Simulation summary

Ti2CSi (space group No. 59), at a pressure of 3 GPa by DFT (r2SCAN) → volume per atom 13 A^3/atom
Ga3InS4 (space group No. 156), under uniaxial strain of +1.5% in the [1-100] direction by MACE-MPA-0+D3(BJ) (machine-learned potential) → volume per atom 23 A^3/atom
Ag2GeO3 (space group Cmc21) by SevenNet-l3i5 (machine-learned potential) → volume per atom 15 A^3/atom
PdCoPt3Ni3 (space group P-4m2) by SevenNet-l3i5 (machine-learned potential) → volume per atom 13 A^3/atom
Ag4Hg2Cl5Br (space group No. 156) by PET-OMAD-S (machine-learned potential) → volume per atom 28 A^3/atom
SnGaCo2 (space group No. 123), at a pressure of 3 GPa by DFT (PBE) → volume per atom 14 A^3/atom
TaHfC2 (space group No. 123) by r2SCAN+rVV10 → volume per atom 12 A^3/atom
AlYN2 (space group No. 166) by DFT (PBEsol) → volume per atom 11 A^3/atom
Mn16Hf6Si7 (space group No. 225) by DFT (PBE) → volume per atom 13 A^3/atom
TaVO5 (space group P21/m), at 6 GPa by PET-OMat-S (machine-learned potential) → volume per atom 13 A^3/atom [expt.: TaVO5 (Pnma) at ambient pressure: volume = 16.19 Å³/atom (diffraction)]
Al2In3As5 (space group No. 119) by MACE-MPA-0+D3(BJ) (machine-learned potential) → volume per atom 26 A^3/atom
Ti2CaPbO6 (space group No. 123) by DFT (PBE) → volume per atom 12 A^3/atom
2H-Ag by PBE+rVV10L → volume per atom 17 A^3/atom [expt.: volume = 17.81 Å³/atom (diffraction)]
ZrHf3O8 (space group No. 115) by PET-OMat-S (machine-learned potential) → volume per atom 11 A^3/atom
hexagonal diamond Si (space group P63/mmc), +2.4% uniaxial strain along [1-100] by DFT (PBEsol) → volume per atom 20 A^3/atom [expt.: unstrained Si (Fd-3m): volume = 20.02 Å³/atom (298 K, diffraction)]
Ge4SSe3 (space group No. 6) by rVV10 → volume per atom 24 A^3/atom
Pt2CoFe (space group No. 225) by DFT (PBEsol) (remark: not the ground state) → volume per atom 13 A^3/atom
Pb3Si3C4Ge2 (space group P3m1), -2% uniaxial strain along [1-100] by rev-vdW-DF2 → volume per atom 18 A^3/atom
Ni2PdCoFe4 (space group No. 38), (001) in-plane biaxial strain of +1.5% by DFT (PBEsol) → volume per atom 12 A^3/atom
NbTaAsP (space group No. 44), under uniaxial strain of -3% in the [100] direction by DFT (PBEsol) → volume per atom 16 A^3/atom
WVSc (space group No. 74) by PET-OMat-S (machine-learned potential) → volume per atom 18 A^3/atom
Al2Ga3InAs6 (space group No. 156) by WC → volume per atom 24 A^3/atom
As3Sb (space group Pm) by DFT (LDA) → volume per atom 23 A^3/atom
NbTaP2 (space group No. 44), (001) in-plane biaxial strain of -1.6% by DFT (PBEsol) → volume per atom 15 A^3/atom
2H-SnS2 by DFT (LDA) → volume per atom 21 A^3/atom
Zr3Si3N8 (space group No. 146) by PET-OMAD-S (machine-learned potential) → volume per atom 12 A^3/atom
CrTiO3 (space group No. 155), (0001) in-plane biaxial strain of +3% by SevenNet-l3i5 (machine-learned potential) → volume per atom 11 A^3/atom
SnMg2GeN4 (space group No. 7), under uniaxial strain of -1% in the [001] direction by DFT (PBEsol) → volume per atom 13 A^3/atom
Ir3Ag2Pt (space group No. 99) by PET-OMat-S (machine-learned potential) → volume per atom 16 A^3/atom
GeSiO4 (space group No. 4), (100) in-plane biaxial strain of -3.6% by rigid-ion Morse (force field) → volume per atom 17 A^3/atom
β-GaSe (space group P63/mmc), -0.75% biaxial strain in the (0001) plane by PBE+D3(BJ) → volume per atom 24 A^3/atom [expt.: unstrained GaSe (P63/mmc): volume = 24.13 Å³/atom (diffraction)]
Cu2OSe (space group No. 156) by MACE-MPA-0 (machine-learned potential) → volume per atom 15 A^3/atom